DFT results

Q: What does r²SCAN give for Os3WZr3Si2 (P-62m)?
A: The volume is 16.7 Å³/atom.

Q: What does r²SCAN give for Pd4Ni(10-10) surface (P-3m1)?
A: The surface energy is 1.74 J/m2.

Q: What does HSE06 give for Rb3Sb2I6Br3 (P-3m1)?
A: The theoretical least direct gap is 1.95 eV.

Q: What does r2SCAN+rVV10 give for 3R-NbSe2?
A: The volume is 22.5 Å³/atom.
In the lab, it shows a volume of 21.62 Å³/atom (diffraction).